Relaxed structures from a DFT study of interstitial Ni in Bi2Te3 (R-3m)

They can include metastable forms and reference structures, such as a clean host or a free molecule. Learned potentials proposed many of the starting structures, and made any amorphous part.

A periodic cell (Bi38NiTe57, charge +2, atomic moments summing to 1.6 μB), relaxed in r2SCAN+rVV10:
96
Lattice="-4.3949 10.1496 -10.4599 -15.3822 3.8061 0 -4.3949 12.687 10.4599" pbc="T T T"
Bi -13.209 12.646 -8.395
Bi -8.758 12.649 -8.387
Bi -17.578 12.67 -8.41
Te -4.389 7.596 -6.696
Te -15.386 11.393 -6.68
Te -10.977 11.417 -6.677
Te -6.57 11.398 -6.683
Te -17.574 15.21 -6.695
Te -13.172 15.208 -6.717
Te -8.795 15.21 -6.706
Te -10.981 6.322 -3.77
Te -6.59 6.328 -3.781
Te -17.563 10.136 -3.778
Te -13.173 10.142 -3.776
Te -8.779 10.133 -3.773
Te -4.384 10.13 -3.775
Te -15.372 13.945 -3.787
Te -6.585 13.934 -3.783
Te -10.98 13.951 -3.77
Te -8.769 17.749 -3.763
Te -17.586 17.767 -3.788
Te -13.171 17.759 -3.775
Bi -8.789 5.052 -2.074
Bi -4.384 5.078 -2.087
Bi -10.978 8.864 -2.066
Bi -6.583 8.868 -2.063
Bi -17.567 12.665 -2.063
Bi -13.179 12.678 -2.064
Bi -8.788 12.674 -2.065
Bi -19.787 16.465 -2.06
Bi -15.411 16.487 -2.12
Bi -10.964 16.49 -2.054
Bi -6.572 16.461 -2.067
Bi -17.608 20.298 -2.054
Bi -13.172 5.066 -2.029
Bi -15.35 8.892 -2.041
Bi -8.645 20.226 -1.966
Bi -13.195 20.258 -2.026
Te -10.975 3.788 -0.001
Te -6.583 3.817 0.039
Te -2.191 3.822 0.01
Te -13.178 7.603 -0.005
Te -8.787 7.602 -0.005
Te -4.376 7.589 -0.018
Te -15.378 11.411 -0.004
Te -10.99 11.404 -0.014
Te -6.584 11.407 -0.025
Te -17.564 15.215 -0.021
Te -13.193 15.226 0.004
Te -8.775 15.213 -0.009
Te -19.775 19.015 0.003
Te -15.409 19.002 0.04
Te -10.99 19.017 0.003
Te -21.935 22.803 0.008
Te -17.563 22.827 0.001
Te -13.191 22.827 0.01
Te -24.162 26.628 0.008
Bi -6.589 6.189 1.938
Bi -4.372 10.107 1.937
Bi -11.104 13.987 1.915
Bi -15.369 6.327 2.048
Bi -10.994 6.315 2.04
Bi -13.201 10.134 2.037
Bi -8.826 10.088 1.964
Bi -15.398 13.943 2.046
Bi -6.596 13.955 2.002
Bi -8.783 17.743 2.049
Bi -17.465 17.782 1.961
Bi -17.572 10.163 2.079
Bi -13.15 17.772 2.078
Bi -19.737 21.527 2.079
Bi -15.356 21.591 2.071
Bi -10.971 21.552 2.05
Te -10.984 8.868 3.742
Te -13.189 12.69 3.738
Te -10.978 16.462 3.749
Te -15.377 8.872 3.769
Te -6.576 8.976 3.767
Te -17.593 12.69 3.76
Te -8.828 12.674 3.771
Te -19.816 16.41 3.782
Te -15.377 16.488 3.758
Te -6.587 16.47 3.758
Te -17.553 20.261 3.767
Te -13.174 20.302 3.781
Ni -6.666 11.469 4.395
Te -15.37 11.414 6.684
Te -10.979 11.393 6.684
Te -17.56 15.207 6.705
Te -13.162 15.208 6.689
Te -8.771 15.209 6.696
Te -19.766 19.024 6.708
Te -6.557 11.418 6.884
Bi -10.962 13.889 8.381
Bi -15.344 13.951 8.422
Bi -6.565 14.089 8.501

A periodic cell (Bi38NiTe57), relaxed in r2SCAN+rVV10:
96
Lattice="-4.3949 10.1496 -10.4599 -15.3822 3.8061 0 -4.3949 12.687 10.4599" pbc="T T T"
Te -4.405 10.144 -10.449
Bi -17.6 12.686 -8.402
Bi -13.206 12.675 -8.384
Bi -8.793 12.666 -8.396
Te -4.408 7.608 -6.681
Te -15.403 11.417 -6.674
Te -10.994 11.419 -6.671
Te -6.596 11.409 -6.678
Te -17.588 15.22 -6.675
Te -13.185 15.219 -6.686
Te -8.816 15.214 -6.689
Te -10.99 6.346 -3.736
Te -6.596 6.351 -3.731
Te -13.185 10.149 -3.729
Te -8.79 10.149 -3.736
Te -4.391 10.144 -3.73
Te -17.583 10.156 -3.722
Te -15.378 13.942 -3.711
Te -10.992 13.945 -3.726
Te -6.597 13.945 -3.737
Te -17.582 17.748 -3.719
Te -13.21 17.719 -3.713
Te -8.789 17.738 -3.737
Bi -13.188 20.281 -2.052
Bi -13.187 5.079 -2.011
Bi -8.796 5.092 -2.015
Bi -4.398 5.119 -1.989
Bi -15.38 8.898 -1.997
Bi -10.985 8.883 -2.019
Bi -6.592 8.892 -2.009
Bi -17.58 12.685 -2.004
Bi -13.175 12.673 -1.997
Bi -8.786 12.681 -2.007
Bi -19.787 16.484 -2.007
Bi -15.42 16.46 -1.971
Bi -10.986 16.482 -2.005
Bi -6.59 16.484 -2.024
Bi -17.599 20.293 -2.009
Bi -8.766 20.283 -2.029
Te -10.995 3.807 0.026
Te -6.602 3.812 0.041
Te -2.205 3.799 0.016
Te -13.187 7.611 0.026
Te -8.798 7.623 0.031
Te -4.408 7.633 0.039
Te -15.39 11.423 0.045
Te -10.97 11.398 0.043
Te -6.601 11.417 0.029
Te -17.616 15.206 0.048
Te -8.776 15.209 0.039
Te -19.798 19.024 0.033
Te -15.384 19.03 0.029
Te -10.994 19.029 0.014
Te -21.988 22.835 0.009
Te -17.581 22.834 0.029
Te -13.185 22.83 0.008
Te -13.185 15.207 0.057
Bi -6.603 6.308 2.003
Bi -11.003 13.945 2.034
Bi -17.564 17.772 1.995
Bi -15.389 6.336 2.063
Bi -10.992 6.343 2.074
Bi -13.192 10.147 2.079
Bi -8.766 10.148 2.136
Bi -17.608 10.166 2.082
Bi -15.427 13.949 2.091
Bi -6.594 13.923 2.12
Bi -13.182 17.757 2.078
Bi -8.803 17.751 2.062
Bi -19.789 21.563 2.069
Bi -15.383 21.578 2.065
Bi -10.996 21.559 2.058
Bi -4.523 10.202 2.231
Te -15.397 8.875 3.782
Te -11 8.877 3.805
Te -17.609 12.681 3.825
Te -13.19 12.693 3.78
Te -15.401 16.509 3.775
Te -10.991 16.477 3.779
Te -6.608 16.501 3.789
Te -17.583 20.295 3.761
Te -13.188 20.303 3.786
Te -8.758 12.665 3.888
Te -19.764 16.567 3.93
Te -6.658 8.815 3.951
Ni -6.495 11.346 4.051
Te -15.383 11.414 6.725
Te -11.005 11.408 6.724
Te -6.579 11.415 6.662
Te -17.567 15.221 6.724
Te -13.182 15.232 6.728
Te -8.799 15.248 6.731
Te -19.774 19.06 6.73
Bi -15.37 13.956 8.448
Bi -10.982 13.953 8.433
Bi -6.599 13.994 8.428

A periodic cell (Bi38NiTe57, charge +1, atomic moments summing to 0.9 μB), relaxed in r2SCAN+rVV10:
96
Lattice="-4.3949 10.1496 -10.4599 -15.3822 3.8061 0 -4.3949 12.687 10.4599" pbc="T T T"
Bi -13.204 12.649 -8.408
Bi -8.781 12.645 -8.408
Bi -17.59 12.671 -8.414
Te -4.401 7.6 -6.694
Te -15.392 11.399 -6.689
Te -10.987 11.401 -6.691
Te -6.589 11.395 -6.691
Te -17.584 15.204 -6.693
Te -13.181 15.2 -6.715
Te -8.808 15.195 -6.712
Te -10.987 6.326 -3.762
Te -6.596 6.337 -3.759
Te -17.576 10.137 -3.763
Te -13.181 10.136 -3.765
Te -8.787 10.136 -3.756
Te -4.396 10.131 -3.756
Te -15.379 13.929 -3.764
Te -10.984 13.936 -3.753
Te -6.596 13.929 -3.76
Te -17.595 17.737 -3.759
Te -13.193 17.725 -3.756
Te -8.786 17.737 -3.761
Bi -8.795 5.062 -2.051
Bi -4.396 5.076 -2.056
Bi -15.409 16.461 -2.062
Bi -6.588 16.466 -2.051
Bi -13.182 5.062 -2.032
Bi -15.369 8.883 -2.036
Bi -10.987 8.864 -2.05
Bi -6.594 8.876 -2.034
Bi -17.578 12.665 -2.046
Bi -13.183 12.666 -2.046
Bi -8.788 12.669 -2.033
Bi -19.794 16.467 -2.032
Bi -10.979 16.479 -2.04
Bi -13.23 20.243 -2.025
Bi -8.706 20.244 -2.006
Bi -17.607 20.28 -2.043
Te -10.988 3.786 0.001
Te -6.593 3.785 0.013
Te -2.199 3.803 0.003
Te -13.189 7.598 0.001
Te -8.797 7.601 0.008
Te -4.391 7.602 0.009
Te -15.386 11.404 0.008
Te -10.99 11.396 0.01
Te -6.597 11.405 0.019
Te -17.589 15.199 0.009
Te -13.193 15.209 0.015
Te -8.784 15.207 0.014
Te -19.793 19.011 0.014
Te -15.397 19.003 0.012
Te -10.99 19.016 -0.001
Te -21.965 22.812 0.001
Te -17.578 22.812 0.002
Te -13.183 22.814 -0.007
Te -8.793 22.819 -0.002
Bi -6.6 6.236 1.96
Bi -15.382 6.319 2.046
Bi -10.998 6.314 2.044
Bi -13.203 10.131 2.049
Bi -8.83 10.109 2.033
Bi -4.396 10.11 2.043
Bi -11.055 13.968 1.975
Bi -17.542 17.761 1.988
Bi -10.988 21.547 2.044
Bi -17.586 10.139 2.067
Bi -15.402 13.937 2.056
Bi -6.607 13.958 2.052
Bi -8.8 17.749 2.051
Bi -13.175 17.758 2.062
Bi -19.766 21.539 2.066
Bi -15.372 21.567 2.05
Te -15.39 8.859 3.769
Te -11.004 8.852 3.766
Te -6.607 8.871 3.798
Te -17.588 12.665 3.781
Te -13.191 12.682 3.755
Te -8.795 12.659 3.805
Te -19.79 16.467 3.81
Te -15.392 16.488 3.755
Te -10.993 16.47 3.758
Te -6.601 16.489 3.772
Te -17.569 20.271 3.755
Te -13.186 20.293 3.772
Ni -6.598 11.397 4.281
Te -15.384 11.402 6.697
Te -11.001 11.381 6.698
Te -17.565 15.204 6.702
Te -13.176 15.209 6.702
Te -8.793 15.218 6.701
Te -19.77 19.029 6.701
Te -6.585 11.407 6.792
Bi -15.364 13.943 8.425
Bi -10.982 13.911 8.405
Bi -6.583 14.034 8.452

A periodic cell (Bi38NiTe57, charge +2, atomic moments summing to 1.6 μB), relaxed in r2SCAN+rVV10:
96
Lattice="-4.3949 10.1496 -10.4599 -15.3822 3.8061 0 -4.3949 12.687 10.4599" pbc="T T T"
Bi -17.598 12.682 -8.486
Bi -13.085 12.711 -8.544
Bi -8.772 12.688 -8.414
Te -4.44 7.593 -6.766
Te -10.997 11.407 -6.755
Te -6.593 11.376 -6.764
Te -17.583 15.196 -6.764
Te -13.171 15.185 -6.754
Te -15.419 11.315 -6.72
Te -8.786 15.222 -6.729
Ni -17.654 10.219 -6.081
Te -6.606 13.96 -3.761
Te -17.571 17.762 -3.758
Te -13.184 17.77 -3.756
Te -8.797 17.764 -3.754
Te -10.985 6.349 -3.747
Te -6.603 6.34 -3.75
Te -13.168 10.143 -3.734
Te -8.778 10.148 -3.749
Te -4.387 10.159 -3.737
Te -10.995 13.946 -3.75
Te -15.376 13.971 -3.734
Te -17.542 10.172 -3.58
Bi -13.171 5.054 -2.061
Bi -6.563 8.822 -2.079
Bi -8.789 12.677 -2.075
Bi -19.767 16.515 -2.088
Bi -10.975 16.486 -2.067
Bi -6.587 16.498 -2.063
Bi -17.567 20.284 -2.06
Bi -13.178 20.3 -2.062
Bi -8.787 20.298 -2.06
Bi -4.401 5.039 -2.042
Bi -8.822 5.084 -2.043
Bi -15.237 8.823 -1.971
Bi -10.946 8.888 -2.034
Bi -13.169 12.687 -2.027
Bi -17.544 12.845 -1.959
Bi -15.345 16.516 -2.036
Te -10.995 3.791 -0.02
Te -6.618 3.782 0.018
Te -2.215 3.795 -0.018
Te -13.156 7.581 -0.013
Te -8.779 7.607 -0.011
Te -4.404 7.598 -0.013
Te -15.387 11.406 -0.015
Te -10.984 11.406 -0.016
Te -6.593 11.445 0.028
Te -17.589 15.246 -0.013
Te -13.189 15.216 -0.022
Te -8.796 15.216 -0.024
Te -19.776 19.017 -0.029
Te -15.39 19.029 -0.019
Te -10.996 19.016 -0.03
Te -21.972 22.833 -0.041
Te -17.574 22.828 -0.031
Te -13.202 22.84 -0.006
Bi -6.615 13.792 1.912
Bi -8.854 17.691 1.924
Bi -19.783 21.515 1.905
Bi -11.127 21.586 1.886
Bi -15.402 6.319 2.008
Bi -10.973 6.294 2.034
Bi -6.585 6.369 2.034
Bi -17.586 10.123 2.016
Bi -13.212 10.127 2.004
Bi -8.846 10.103 2.032
Bi -4.39 10.1 2.037
Bi -15.396 13.935 2.006
Bi -11.017 13.923 2.007
Bi -13.23 17.74 2.004
Bi -17.599 17.773 2.046
Bi -15.419 21.55 2.018
Te -11.011 8.847 3.718
Te -15.382 8.857 3.706
Te -6.6 8.873 3.733
Te -17.566 12.658 3.718
Te -13.191 12.663 3.702
Te -8.791 12.657 3.691
Te -19.79 16.463 3.7
Te -15.387 16.473 3.713
Te -10.994 16.474 3.686
Te -6.59 16.606 3.725
Te -17.608 20.291 3.707
Te -13.199 20.291 3.689
Te -15.383 11.412 6.705
Te -10.987 11.42 6.698
Te -6.598 11.428 6.716
Te -17.583 15.215 6.705
Te -13.198 15.244 6.701
Te -8.79 15.217 6.713
Te -19.768 19.027 6.718
Bi -15.395 13.932 8.405
Bi -11.023 13.956 8.351
Bi -6.568 13.963 8.412
Te -19.766 16.477 10.443

A periodic cell (Bi38NiTe57, charge +2, atomic moments summing to 1.7 μB), relaxed in r2SCAN+rVV10:
96
Lattice="-4.3949 10.1496 -10.4599 -15.3822 3.8061 0 -4.3949 12.687 10.4599" pbc="T T T"
Bi -17.605 12.683 -8.432
Bi -13.2 12.652 -8.427
Bi -8.798 12.698 -8.378
Te -4.382 7.594 -6.71
Te -15.394 11.412 -6.733
Te -10.992 11.413 -6.706
Te -6.573 11.422 -6.715
Te -17.566 15.225 -6.744
Te -13.182 15.19 -6.729
Te -8.806 15.25 -6.732
Te -8.791 10.159 -3.75
Te -11.009 6.338 -3.744
Te -6.59 6.351 -3.749
Te -17.57 10.154 -3.724
Te -13.201 10.166 -3.749
Te -4.382 10.154 -3.745
Te -15.405 13.995 -3.727
Te -10.994 13.999 -3.737
Te -6.591 13.985 -3.749
Te -17.587 17.77 -3.749
Te -8.764 17.761 -3.734
Te -13.178 17.916 -3.713
Bi -8.784 5.065 -2.079
Bi -10.994 8.884 -2.073
Bi -6.583 8.882 -2.068
Bi -13.193 12.717 -2.072
Bi -8.786 12.706 -2.069
Bi -19.778 16.504 -2.07
Bi -13.187 5.086 -2.011
Bi -4.382 5.111 -2.03
Bi -15.358 8.883 -2.026
Bi -17.587 12.684 -2.034
Bi -15.412 16.529 -2.032
Bi -10.915 16.518 -2.012
Bi -6.576 16.495 -2.021
Bi -17.567 20.279 -2.025
Bi -8.764 20.273 -2.02
Bi -13.154 20.312 -1.781
Te -8.792 7.575 -0.053
Te -11.016 11.436 -0.051
Te -10.982 3.833 0.025
Te -6.594 3.808 0.003
Te -2.206 3.775 -0.024
Te -13.166 7.622 0.008
Te -4.404 7.627 0.004
Te -15.357 11.404 0.012
Te -6.579 11.438 -0.04
Te -17.594 15.236 -0.003
Te -13.172 15.226 0.01
Te -8.802 15.224 -0.009
Te -19.767 19.018 0.007
Te -15.397 19.014 0.041
Te -22 22.847 -0.012
Te -17.567 22.822 -0.002
Te -8.81 22.828 -0.005
Te -10.957 19.011 0.054
Te -13.183 22.873 0.056
Bi -8.82 10.136 1.786
Bi -15.382 6.333 2.013
Bi -10.973 6.306 2.022
Bi -6.653 6.312 2.022
Bi -17.603 10.148 2.014
Bi -13.211 10.175 2.022
Bi -4.411 10.172 2.026
Bi -11.058 13.933 2.014
Bi -6.566 13.92 2.035
Bi -15.398 13.954 2.022
Bi -19.77 21.57 2.036
Bi -13.189 17.742 2.073
Bi -8.782 17.731 2.073
Bi -17.581 17.752 2.071
Bi -15.391 21.567 2.072
Bi -10.981 21.564 2.074
Te -15.381 8.879 3.705
Te -10.867 8.945 3.739
Te -6.724 8.94 3.722
Te -8.801 12.531 3.717
Te -17.599 12.678 3.709
Te -13.209 12.688 3.734
Te -10.978 16.452 3.742
Te -6.571 16.456 3.727
Te -17.593 20.296 3.748
Te -19.771 16.486 3.751
Te -15.388 16.464 3.753
Te -13.183 20.288 3.754
Ni -8.78 10.146 5.234
Te -10.858 11.361 6.744
Te -6.715 11.352 6.72
Te -13.168 15.202 6.735
Te -8.792 15.261 6.73
Te -19.79 19.031 6.744
Te -15.366 11.431 6.751
Te -17.58 15.226 6.759
Bi -15.357 13.957 8.449
Bi -10.928 13.987 8.441
Bi -6.606 13.993 8.439

A periodic cell (Bi20NiTe30, charge +2, atomic moments summing to 1.6 μB), relaxed in r2SCAN+rVV10 with forces of up to 0.20 eV/Å left:
51
Lattice="-10.9873 3.8061 0 -2.1975 6.3435 -10.4599 -2.1975 -8.8809 -10.4599" pbc="T T T"
Te -15.31 1.247 -20.903
Bi -13.142 -0.047 -18.843
Bi -8.76 -0.017 -18.628
Te -13.182 2.5 -17.124
Te -11.023 -1.347 -17.039
Te -6.549 -1.344 -17.019
Te -8.8 2.534 -17.023
Te -13.106 -2.503 -14.287
Te -8.767 -2.46 -14.301
Te -4.312 -2.476 -14.286
Te -6.57 1.305 -14.267
Te -13.155 5.113 -14.285
Te -11 1.292 -14.234
Bi -6.593 3.789 -12.555
Bi -13.188 7.606 -12.56
Bi -10.939 -3.779 -12.543
Bi -6.561 -3.601 -12.524
Bi -13.189 -0.005 -12.505
Bi -8.796 0.034 -12.5
Bi -4.367 0.034 -12.516
Bi -11.006 3.799 -12.521
Ni -6.665 -6.48 -11.634
Te -4.52 -5.16 -10.48
Te -8.658 -5.146 -10.471
Te -10.972 -1.309 -10.455
Te -2.211 -1.295 -10.464
Te -6.576 -1.231 -10.459
Te -8.774 2.555 -10.466
Te -4.394 2.568 -10.488
Te -10.993 6.337 -10.464
Te -6.588 6.404 -10.46
Bi -2.177 -6.401 -8.386
Bi -8.76 -2.532 -8.38
Bi -4.399 -2.54 -8.359
Bi -10.991 1.244 -8.432
Bi -6.59 1.296 -8.413
Bi -2.208 1.25 -8.442
Bi -8.811 5.059 -8.39
Bi -4.348 5.08 -8.377
Te -2.206 -3.852 -6.671
Te -8.802 -0.044 -6.676
Te -4.408 -0.029 -6.662
Te -11.014 3.758 -6.688
Te -6.589 3.777 -6.662
Te -2.193 3.753 -6.673
Te -6.584 -1.279 -3.871
Te -2.183 -1.286 -3.874
Te -8.801 2.613 -3.898
Te -4.335 2.588 -3.771
Bi -6.756 1.19 -2.193
Bi -2.03 1.151 -2.101

A periodic cell (Bi38NiTe57), relaxed in r2SCAN+rVV10:
96
Lattice="-4.3949 10.1496 -10.4599 -15.3822 3.8061 0 -4.3949 12.687 10.4599" pbc="T T T"
Bi -8.8 12.694 -8.469
Bi -17.633 12.702 -8.445
Bi -13.225 12.695 -8.397
Te -4.42 7.607 -6.761
Te -10.981 11.422 -6.751
Te -6.604 11.418 -6.77
Te -17.579 15.239 -6.758
Te -8.797 15.235 -6.786
Te -13.165 15.264 -6.79
Te -15.426 11.415 -6.689
Ni -15.606 11.538 -4.105
Te -17.608 10.023 -3.928
Te -15.268 14.038 -3.934
Te -10.993 6.378 -3.751
Te -13.253 10.231 -3.843
Te -4.362 10.165 -3.797
Te -10.959 13.979 -3.761
Te -6.575 6.334 -3.736
Te -8.775 10.157 -3.749
Te -6.57 13.977 -3.749
Te -17.551 17.783 -3.738
Te -13.187 17.783 -3.728
Te -8.779 17.784 -3.748
Bi -17.413 12.603 -2.286
Bi -8.792 5.095 -2.067
Bi -15.383 8.919 -2.108
Bi -6.532 8.893 -2.08
Bi -13.166 12.726 -2.092
Bi -8.752 12.699 -2.067
Bi -19.73 16.477 -2.073
Bi -10.964 16.513 -2.057
Bi -17.566 20.33 -2.051
Bi -13.152 20.324 -2.057
Bi -13.162 5.097 -2.048
Bi -4.418 5.074 -1.951
Bi -10.975 8.915 -2.049
Bi -15.365 16.543 -1.981
Bi -6.571 16.51 -2.047
Bi -8.758 20.311 -2.039
Te -13.212 7.636 -0.059
Te -8.804 7.635 -0.066
Te -11.01 11.447 -0.058
Te -6.578 11.405 -0.05
Te -10.979 3.809 -0.012
Te -6.599 3.813 -0.037
Te -2.182 3.814 -0.032
Te -4.362 7.631 -0.041
Te -15.383 11.429 -0.042
Te -17.569 15.2 -0.037
Te -13.179 15.223 -0.029
Te -8.787 15.228 -0.027
Te -19.773 19.042 -0.017
Te -15.379 19.024 -0.042
Te -10.982 19.033 -0.023
Te -21.968 22.844 -0.013
Te -13.191 22.847 -0.03
Te -17.584 22.85 -0.01
Bi -6.566 6.378 1.916
Bi -15.399 6.346 2.009
Bi -10.999 6.346 1.987
Bi -13.208 10.148 1.974
Bi -4.407 10.146 1.993
Bi -17.588 10.152 1.989
Bi -8.813 10.153 1.983
Bi -15.4 13.938 1.988
Bi -11.002 13.948 2.003
Bi -6.606 13.928 1.971
Bi -17.591 17.695 1.966
Bi -13.194 17.744 2.009
Bi -8.8 17.752 1.989
Bi -19.788 21.517 2.02
Bi -15.417 21.574 2.019
Bi -11.02 21.57 1.989
Te -15.378 8.88 3.694
Te -10.991 8.883 3.681
Te -6.609 8.879 3.664
Te -17.585 12.681 3.695
Te -13.187 12.67 3.691
Te -8.788 12.679 3.687
Te -6.6 16.442 3.689
Te -19.78 16.476 3.687
Te -15.381 16.474 3.698
Te -10.986 16.481 3.698
Te -17.578 20.27 3.694
Te -13.193 20.286 3.692
Te -15.378 11.445 6.714
Te -10.98 11.428 6.708
Te -6.575 11.43 6.711
Te -17.573 15.243 6.716
Te -13.188 15.237 6.704
Te -8.792 15.256 6.74
Te -19.763 19.034 6.706
Bi -15.367 13.98 8.414
Bi -10.983 13.956 8.403
Bi -6.579 13.972 8.403
Te -19.774 16.499 10.446

A periodic cell (Bi20NiTe30), relaxed in r2SCAN+rVV10 with forces of up to 0.16 eV/Å left:
51
Lattice="-10.9873 3.8061 0 -2.1975 6.3435 -10.4599 -2.1975 -8.8809 -10.4599" pbc="T T T"
Te -4.404 -2.524 -20.902
Bi -13.203 0.002 -18.831
Bi -8.841 -0.038 -18.83
Te -11.049 -1.357 -17.096
Te -6.623 -1.282 -17.102
Te -8.872 2.438 -17.055
Te -13.235 2.527 -17.109
Te -13.189 -2.499 -14.254
Te -8.784 -2.491 -14.28
Te -11 1.329 -14.262
Te -6.57 1.332 -14.264
Te -4.366 -2.457 -14.249
Te -13.142 5.142 -14.248
Bi -8.795 0.02 -12.553
Bi -11 -3.806 -12.523
Bi -6.601 -3.776 -12.532
Bi -13.193 0.011 -12.505
Bi -4.406 0.044 -12.505
Bi -10.944 3.844 -12.511
Bi -6.574 3.849 -12.526
Bi -13.166 7.632 -12.513
Te -8.794 -5.059 -10.463
Te -4.426 -5.106 -10.472
Te -10.979 -1.3 -10.488
Te -6.621 -1.24 -10.485
Te -8.726 2.543 -10.469
Te -13.153 2.553 -10.471
Te -10.945 6.377 -10.472
Te -4.407 2.564 -10.447
Te -6.622 6.331 -10.432
Bi -4.495 -2.633 -8.475
Bi -10.898 1.181 -8.481
Bi -2.213 -6.335 -8.422
Bi -8.789 -2.561 -8.352
Bi -6.525 1.212 -8.352
Bi -2.19 1.365 -8.432
Bi -8.838 5.009 -8.387
Bi -4.403 5.079 -8.354
Ni -2.237 -1.33 -7.879
Te -2.209 -3.765 -6.697
Te -8.745 -0.08 -6.591
Te -4.281 -0.102 -6.622
Te -11.138 3.682 -6.648
Te -6.622 3.741 -6.636
Te -2.219 3.855 -6.583
Te -6.536 -1.201 -3.808
Te -2.146 -1.223 -3.813
Te -8.761 2.576 -3.813
Te -4.354 2.601 -3.819
Bi -6.564 1.314 -2.059
Bi -2.204 1.267 -2.056

A periodic cell (Bi38NiTe57, charge +1, atomic moments summing to 0.9 μB), relaxed in r2SCAN+rVV10 with forces of up to 0.15 eV/Å left:
96
Lattice="-4.3949 10.1496 -10.4599 -15.3822 3.8061 0 -4.3949 12.687 10.4599" pbc="T T T"
Bi -13.212 12.639 -8.432
Bi -8.786 12.632 -8.432
Bi -17.598 12.667 -8.436
Te -13.174 15.184 -6.764
Te -8.807 15.178 -6.757
Te -4.399 7.594 -6.733
Te -15.389 11.39 -6.731
Te -10.986 11.391 -6.735
Te -6.587 11.382 -6.734
Te -17.581 15.196 -6.737
Te -10.994 6.34 -3.727
Te -6.598 6.357 -3.725
Te -17.578 10.148 -3.727
Te -13.184 10.148 -3.731
Te -8.792 10.15 -3.722
Te -4.396 10.145 -3.721
Te -15.382 13.939 -3.722
Te -10.982 13.946 -3.715
Te -6.598 13.941 -3.724
Te -17.594 17.74 -3.72
Te -13.196 17.721 -3.724
Te -8.786 17.741 -3.726
Bi -13.176 5.07 -2.018
Bi -8.789 5.071 -2.045
Bi -4.387 5.098 -2.035
Bi -15.36 8.891 -2.021
Bi -10.981 8.874 -2.036
Bi -6.585 8.889 -2.02
Bi -17.573 12.673 -2.029
Bi -13.174 12.674 -2.03
Bi -8.775 12.676 -2.014
Bi -19.786 16.475 -2.016
Bi -15.399 16.459 -2.021
Bi -10.973 16.485 -2.027
Bi -6.581 16.472 -2.033
Bi -13.21 20.248 -2.039
Bi -17.593 20.286 -2.037
Bi -8.707 20.257 -2.009
Te -10.988 3.785 -0.005
Te -6.592 3.781 -0.001
Te -2.202 3.795 -0.008
Te -13.188 7.599 0
Te -8.798 7.598 -0.005
Te -4.396 7.62 0.018
Te -15.386 11.408 0.007
Te -10.986 11.395 0.008
Te -6.589 11.405 0.028
Te -17.6 15.193 0.015
Te -13.191 15.206 0.015
Te -8.781 15.206 0.02
Te -19.787 19.014 0.01
Te -15.386 19.01 0.001
Te -10.991 19.018 -0.011
Te -21.969 22.815 -0.005
Te -17.573 22.809 -0.006
Te -13.178 22.808 -0.023
Te -8.796 22.817 -0.009
Bi -6.606 6.217 1.922
Bi -15.39 6.313 2.024
Bi -11.002 6.307 2.022
Bi -17.597 10.13 2.045
Bi -13.209 10.124 2.029
Bi -8.837 10.103 2.018
Bi -15.411 13.93 2.039
Bi -11.045 13.946 1.98
Bi -6.605 13.964 2.028
Bi -13.178 17.744 2.041
Bi -8.809 17.746 2.032
Bi -17.543 17.756 1.965
Bi -19.776 21.54 2.036
Bi -10.996 21.538 2.021
Bi -15.375 21.56 2.029
Bi -4.427 10.119 2.093
Te -15.385 8.846 3.727
Te -11.002 8.844 3.725
Te -13.189 12.668 3.717
Te -15.388 16.482 3.718
Te -10.987 16.455 3.722
Te -6.595 16.492 3.729
Te -17.568 20.263 3.708
Te -13.181 20.277 3.73
Te -6.636 8.838 3.789
Te -17.581 12.648 3.754
Te -8.774 12.643 3.765
Te -19.782 16.5 3.803
Ni -6.542 11.353 4.234
Te -15.388 11.407 6.729
Te -11.004 11.385 6.713
Te -17.562 15.217 6.733
Te -13.181 15.217 6.728
Te -8.796 15.242 6.736
Te -19.768 19.048 6.731
Te -6.569 11.411 6.777
Bi -15.355 13.947 8.434
Bi -10.972 13.911 8.4
Bi -6.57 14.032 8.446

A periodic cell (Bi20NiTe30, charge +1, atomic moments summing to 0.9 μB), relaxed in r2SCAN+rVV10:
51
Lattice="-10.9873 3.8061 0 -2.1975 6.3435 -10.4599 -2.1975 -8.8809 -10.4599" pbc="T T T"
Bi -8.816 -0.177 -18.884
Bi -13.192 0.003 -18.867
Te -11.055 -1.326 -17.109
Te -6.607 -1.322 -17.095
Te -13.25 2.489 -17.081
Te -13.177 -2.481 -14.274
Te -8.811 -2.471 -14.333
Te -4.359 -2.473 -14.319
Te -10.959 1.322 -14.25
Te -6.572 1.299 -14.259
Te -13.146 5.112 -14.222
Bi -6.618 -3.817 -12.677
Bi -11.001 -3.758 -12.544
Bi -13.191 0.041 -12.527
Bi -8.807 -0.007 -12.527
Bi -4.372 -0.002 -12.525
Bi -10.963 3.827 -12.478
Bi -6.589 3.792 -12.52
Bi -13.174 7.64 -12.494
Te -2.199 -8.848 -10.471
Te -8.731 -5.029 -10.477
Te -4.456 -5.03 -10.462
Te -11.027 -1.253 -10.479
Te -4.395 2.53 -10.45
Te -13.155 2.551 -10.463
Te -6.59 6.313 -10.484
Te -10.961 6.372 -10.463
Te -6.586 -1.353 -10.427
Te -8.767 2.512 -10.442
Ni -6.575 -3.819 -9.402
Bi -2.223 -6.347 -8.374
Bi -10.974 1.261 -8.372
Bi -6.576 1.273 -8.356
Bi -2.183 1.266 -8.409
Bi -8.809 5.039 -8.417
Bi -4.38 5.053 -8.426
Bi -8.899 -2.466 -8.343
Bi -4.294 -2.474 -8.306
Te -6.624 -3.841 -6.725
Te -6.603 3.774 -6.661
Te -2.198 3.784 -6.68
Te -2.169 -3.867 -6.591
Te -8.8 0.011 -6.589
Te -4.381 0.027 -6.594
Te -11.007 3.764 -6.646
Te -4.364 2.553 -3.882
Te -6.564 -1.246 -3.819
Te -2.172 -1.224 -3.797
Te -8.767 2.588 -3.798
Bi -6.576 1.265 -2.11
Bi -2.203 1.277 -2.084
